r2SCAN+rVV10, from the optical spectrum run on Th₂SbAsN₂ (P4̄m2, No. 115) finished: intraband plasma frequency = 4.49 eV
r2SCAN, of the electrons alone, at long wavelengths run on ErScO3 (R-3) finished: refr. index = 2.027, double refraction = 0.065
r²SCAN run on Rb₂LiPO₄ (F4̄3m, No. 216) finished: volume per atom = 15.2 Å³ per atom [experiment: Rb2LiPO4 (Cmc21): volume = 15.45 Å³/atom (296 K, diffraction)]
r²SCAN run on BaCrSe₂ (Cmcm, No. 63) finished: ρ = 4.99 g/cc, cohesive energy = 4.17 eV/atom
r2SCAN+rVV10 run on Cu₂MgSiTe₄ (I4̄2m, No. 121) finished: ρ = 5.23 g/cc, decomposition energy ΔE_d (compound minus competing phases) = 23 meV/atom, cohesive energy = 3.43 eV/atom
r²SCAN run on PuNi3-type ThFe₃ (R3̄m, No. 166) finished: √⟨v_F²⟩ = 2.44 10⁵ m/s, majority-minus-minority spin difference in the squared Drude plasma frequency Δ(ω_p²) = 1.4 eV²
r²SCAN run on NaAlSe₂ (I4̄2d, No. 122) finished: bulk elastic modulus = 32 GPa
r2SCAN+rVV10 run on RbAuI₃ (C2/m, No. 12) finished: volume per atom = 39.7 Å³ per atom [experiment: volume = 40.85 Å³/atom (295 K, diffraction)]
GW (G₀W₀@r2SCAN) run on Na₃O(NO₂) (Amm2, No. 38) finished: computed band-gap energy = 2.93 eV
r²SCAN run on BaSn (Pm3̄m, No. 221) finished: volume per atom = 38.2 Å³ per atom [experiment: BaSn (Cmcm): volume = 38.53 Å³/atom (diffraction)]
vdW-DF-cx run on alpha-GeSe (Pnma) finished: ρ = 5.48 g/cc, decomposition energy ΔE_d (compound minus competing phases) = 17 meV/atom, electronic density of states at the Fermi level N(E_F) = 0.01 per eV per atom [experiment: density = 5.52 g/cm³ (orthorhombic)]
HSE06 run on WO2F2 (Fmm2) finished: computed band-gap energy = 4.26 eV